Hf2TiNbN4 (P2/m, monoclinic); TPSS; density of states within about 0.4 eV of the Fermi level: 0.365 states/eV per atom
Sn3Si5C4Ge4 (P3m1, trigonal), under 10 GPa pressure; r2SCAN meta-GGA; density of states within about 0.4 eV of the Fermi level: 0.144 states/eV per atom
W2Zr2Se7Te (P3m1, trigonal), at the lattice parameters of W2Mo2Se7Te; DFT (PBE); density of states within about 0.4 eV of the Fermi level: 0.448 states/eV per atom
HfZrCN (Pm), +2% uniaxial strain along [010], other dimensions held; DFT (PBE); density of states within about 0.4 eV of the Fermi level: 0.239 states/eV per atom
LaCrGe3 (P63/mmc), spins ferromagnetic; LDA (VWN); density of states within about 0.4 eV of the Fermi level: 0.473 states/eV per atom; spin polarisation near the Fermi level: -5.22 %; largest spin moment on one atom: 1.379 μB [lab value: LaCrGe3 (hexagonal BaNiO3-type, P63/mmc): ordered moment = 1.22 μB (for Cr, neutron diffraction)]
rubidium-intercalated graphite (RbC8); LAK (remark: doubtful); density of states within about 0.4 eV of the Fermi level: 0.173 states/eV per atom
ZrTiTa4Si12 (P2); LAK; density of states within about 0.4 eV of the Fermi level: 0.233 states/eV per atom
Au8In3Bi (P-6m2, hexagonal); r2SCAN meta-GGA (remark: doubtful); density of states within about 0.4 eV of the Fermi level: 0.308 states/eV per atom